LiScS2 (lithium scandium sulfide) (space group #166), -2% biaxial strain in the (0001) plane by DFT (r2SCAN) → volume 17.4 Å³/atom
Li (space group Fm-3m) by BLYP (remark: doubtful: the k-mesh, or the interpolation on it, may be too coarse) → volume 19.5 Å³/atom [observed: volume 21.35 Å³/atom (diffraction)]
SrCuGaP2 (space group I-4m2) by WC → lowest optical phonon at the zone centre (negative if imaginary) 72.80 cm⁻¹
intermetallic Ni3Al4 (space group #12), -1% uniaxial strain along [010] by PBE+rVV10L → density of states within about 0.2 eV of the Fermi level 0.489 states/eV per atom